DFT results

DFT-PBE predicts that Mn3FeGe4 (R3) has a DOS near EF (about ±0.2 eV) of 0.523 states/eV per atom, an electron spin polarization in an energy window around EF of -51.97 % and a largest local spin magnetic moment μ_spin of 2.045 Bohr magnetons.

SCAN predicts that Pd5InAs (P4/mmm) has a DOS near EF (about ±0.2 eV) of 0.170 states/eV per atom.

DFT-r2SCAN gives Sn5C4Ge (R3m) (under 10 GPa pressure) a DOS near EF (about ±0.2 eV) of 0.139 states/eV per atom.

DFT-r2SCAN gives Pb2NiN2 (I4/mmm) (under 4 GPa pressure) a DOS near EF (about ±0.2 eV) of 0.802 states/eV per atom.

DFT (LDA) gives MoSbS3 (P3m1) a DOS near EF (about ±0.2 eV) of 0.523 states/eV per atom.

DFT-r2SCAN predicts that CoCuAl2 (P4mm) has a DOS near EF (about ±0.2 eV) of 0.387 states/eV per atom, an average electron speed at the Fermi level of 4.805 10⁵ m/s, an electron spin polarization in an energy window around EF of -16.01 % and a largest local spin magnetic moment μ_spin of 1.030 Bohr magnetons.

DFT-r2SCAN gives Sc3PbC (Pm-3m) (+1.5% isotropic strain within the (001) plane) a DOS near EF (about ±0.2 eV) of 0.515 states/eV per atom.

DFT-PBE predicts that LaTiO3 (lanthanum titanium trioxide) (P3m1) (keeping the LaLuO3 lattice) has a DOS near EF (about ±0.2 eV) of 0.717 states/eV per atom and an electron spin polarization in an energy window around EF of 94.59 %.

DFT-r2SCAN gives Zr2NiAuIn (Cmmm) (+3.6% shear strain between [001] and [010]) a DOS near EF (about ±0.2 eV) of 0.537 states/eV per atom.

DFT-r2SCAN predicts that NbMoN2 (P-3m1) has a DOS near EF (about ±0.2 eV) of 0.377 states/eV per atom and an average electron speed at the Fermi level of 6.279 10⁵ m/s.

DFT-PBEsol gives Sr2ZrRuO6 (I4/m) ((001)-plane biaxial strain: +4.5%, cell clamped out of plane) a DOS near EF (about ±0.2 eV) of 0.283 states/eV per atom, an electron spin polarization in an energy window around EF of -96.41 %, a largest local spin magnetic moment μ_spin of 1.071 Bohr magnetons, an energy relative to the unstrained structure of 56.22 meV atom⁻¹ and a ⟨σ∥⟩ (tension positive) of 14.30 GPa.

DFT-PBEsol gives TaNbP2 (Pmm2) a DOS near EF (about ±0.2 eV) of 0.177 states/eV per atom, an average electron speed at the Fermi level of 3.565 10⁵ m/s, a GH of 129.3 GPa, a Young's modulus (Voigt–Reuss–Hill average) of 321.4 GPa, a νH of 0.243 and a speed of sound (longitudinal, polycrystalline) of 6.511 km s⁻¹.

DFT-PBEsol predicts that B2 nickel monoaluminide has a DOS near EF (about ±0.2 eV) of 0.411 states/eV per atom, an average electron speed at the Fermi level of 7.405 10⁵ m/s, a GH of 79.06 GPa, a Young's modulus (Voigt–Reuss–Hill average) of 205.8 GPa, an elastic modulus C11 of 224.0 GPa and an elastic modulus C12 of 147.8 GPa. As measured, NiAl (Pm-3m) has a shear modulus of 76 GPa, a Young's modulus of 183.1 GPa (ultrasonic pulse-echo), a C11 of 212 GPa and a C12 of 143.2 GPa (B2).

optB86b-vdW gives a sheet of HfSnSe4 (+2% uniaxial strain along the shortest lattice vector, other dimensions fixed) a DOS near EF (about ±0.2 eV) of 0.213 states/eV per atom.

DFT-PBE predicts that In5P3Bi2 (I-4m2) (remark: doubtful) has a DOS near EF (about ±0.2 eV) of 0.043 states/eV per atom.

revTPSS predicts that V2O5 (vanadium pentoxide) (Cmmm) (keeping the Ta2O5 lattice) has a DOS near EF (about ±0.2 eV) of 0.337 states/eV per atom.

DFT-r2SCAN gives Mg3Ag2P2S (P4/mmm) a DOS near EF (about ±0.2 eV) of 0.341 states/eV per atom.

DFT (LDA) gives LaYTi2O6 (P4/mmm) (under 9 GPa pressure) a DOS near EF (about ±0.2 eV) of 0.344 states/eV per atom.

DFT (LDA) gives rock-salt CdTe (Fm-3m) (-2.25% uniaxial strain along [110]) a DOS near EF (about ±0.2 eV) of 0.463 states/eV per atom and an average electron speed at the Fermi level of 5.741 10⁵ m/s.

DFT-PBE predicts that HfMoN2 (P-6m2) (keeping the HfZrN2 lattice) (remark: doubtful: the average over energy may be far from the value at the Fermi level itself, and can even change the other way) has a DOS near EF (about ±0.2 eV) of 0.726 states/eV per atom.

r2SCAN+rVV10 gives TaMoTe4 (P-6m2) a DOS near EF (about ±0.2 eV) of 0.480 states/eV per atom.

vdW-DF predicts that Ti2PdZn (P4/mmm) has a DOS near EF (about ±0.2 eV) of 1.059 states/eV per atom and an average electron speed at the Fermi level of 2.578 10⁵ m/s.

TPSS gives NbWCN (Pmma) (-4.5% biaxial strain in the (001) plane) a DOS near EF (about ±0.2 eV) of 0.227 states/eV per atom, an energy relative to the unstrained structure of 103.0 meV atom⁻¹ and a ⟨σ∥⟩ (tension positive) of -36.19 GPa.

DFT (LDA) predicts that CoFe3 (P4/mmm) (+0.75% biaxial strain in the (001) plane) has a DOS near EF (about ±0.2 eV) of 0.832 states/eV per atom, an average electron speed at the Fermi level of 2.847 10⁵ m/s, an electron spin polarization in an energy window around EF of 0.64 % and a largest local spin magnetic moment μ_spin of 2.442 Bohr magnetons.

PW91 predicts that ZrTi3NbN5 (I4mm) (-3% isotropic strain within the (001) plane) has a DOS near EF (about ±0.2 eV) of 0.335 states/eV per atom.

DFT-PBE predicts that D022 tantalum trialuminide has a DOS near EF (about ±0.2 eV) of 0.165 states/eV per atom and an average electron speed at the Fermi level of 3.452 10⁵ m/s.

DFT (LDA) gives CaYSbS (P4/mmm) a DOS near EF (about ±0.2 eV) of 0.054 states/eV per atom.

PBE+SOC predicts that Zn3GeTe (Pmmm) has a DOS near EF (about ±0.2 eV) of 0.283 states/eV per atom.

DFT-PBE predicts that Pb2CGe (R3m) has a DOS near EF (about ±0.2 eV) of 0.256 states/eV per atom and an average electron speed at the Fermi level of 5.633 10⁵ m/s.

DFT-PBE gives Mo2Ru2CP3 (P3m1) (+2.25% biaxial strain in the (0001) plane, other dimensions held) a DOS near EF (about ±0.2 eV) of 0.666 states/eV per atom, an energy relative to the unstrained structure of 18.50 meV atom⁻¹ and a ⟨σ∥⟩ (tension positive) of 9.504 GPa.

DFT-PBE gives Fe5Pt3 (Im-3m) a DOS near EF (about ±0.2 eV) of 1.314 states/eV per atom, an electron spin polarization in an energy window around EF of -77.56 % and a largest local spin magnetic moment μ_spin of 2.900 Bohr magnetons.

DFT-PBEsol gives δ′-niobium nitride (P63/mmc) a DOS near EF (about ±0.2 eV) of 0.201 states/eV per atom.